Computed values

X2-O5SiY2 (space group C2/c, monoclinic) / PBEsol (remark: doubtful) / reciprocal of the direction-averaged inverse hole effective mass: 1.951 mₑ
cubic Mn3Si (space group Pm-3m, cubic), same cell size and shape as Mn3Ge / r2SCAN / calculated energy band gap: 0.00 eV; vs measured: unstrained Mn3Si (Fm-3m): band gap 0 eV (a metal, no gap)
CI4 (space group I-42m), +1.6% uniaxial strain along [110], other dimensions held / HSE06+D3 / ⟨dNN⟩: 2.151 Å / shortest I nearest-neighbour distance: 2.151 Å / maximum first-shell I–neighbour separation r_max: 2.152 Å
cubic ordered RbMg0.5Cd0.5F3 (space group Fm-3m, cubic) / PET-MAD-S 1.6 (machine-learned potential) / ΔHf: -3.16 eV per atom
rhombohedral Al2InN7Sc4 (space group R-3m, rhombohedral), pressurized to 1.5 GPa / SevenNet-0+D3(BJ) (machine-learned potential) / volume: 10.4 Å³ per atom
cubic BiZr (space group P2_13, cubic) / HSE12 / average DOS within approximately ±0.2 eV of the Fermi level: 0.353 states/eV per atom / Hill-averaged shear modulus GH: 60.00 GPa / aggregate Young's modulus Y (VRH): 151.0 GPa / C11: 206.3 GPa / C12: 53.26 GPa / C44: 50.96 GPa
hexagonal BaIrO3 (space group P6_3/mmc, hexagonal) / PBEsol / calculated energy band gap: 0.00 eV; vs measured: BaIrO3 (9R, C2/m): optical gap 0.15 eV (single crystal, approximate, gap opening below the 180 K magnetic transition)
A15 AuNb3 / HSE12 / average DOS within approximately ±0.2 eV of the Fermi level: 0.852 states/eV per atom
tetragonal Co6MnTi (space group P4/mmm, tetragonal), +0.5% (001) biaxial strain / PBEsol / cell parameter a: 3.484 Å / c-axis lattice parameter: 6.954 Å / mass per unit volume: 8.980 g/cm3 / ⟨dNN⟩: 2.418 Å / shortest Co nearest-neighbour distance: 2.403 Å / maximum first-shell Co–neighbour separation r_max: 2.520 Å
orthorhombic O2S (space group Aea2, orthorhombic), pressurized to 1.5 GPa / r²SCAN+D3(BJ) / reciprocal of the direction-averaged inverse hole effective mass: 1.635 mₑ
rhombohedral In2O4Sr3Te2 (space group R-3m, rhombohedral), pressurized to 3 GPa / HSE12 / average DOS within approximately ±0.4 eV of the Fermi level: 0.218 states/eV per atom
tetragonal GeSrTe2 (space group P4/mmm, tetragonal) / PBEsol / ΔHf: -0.78 eV per atom
trigonal ordered GaTe0.5S0.5 (space group P-3m1, trigonal), uniaxially strained by +0.8% along [1-100] / BEEF-vdW / volume: 28.8 Å³ per atom
Mo2VSe2Te4 (space group P3m1) / HSE06 / calculated energy band gap: 0.00 eV
rhombohedral As3BIn4Sb2 (space group R3m, rhombohedral), +1.5% (11-20) biaxial strain / BEEF-vdW / volume: 29.8 Å³ per atom
rhombohedral AlNb3TiW3 (space group R3, rhombohedral), uniaxially strained by +1.5% along [11-20] / BLYP / average DOS within approximately ±0.2 eV of the Fermi level: 0.674 states/eV per atom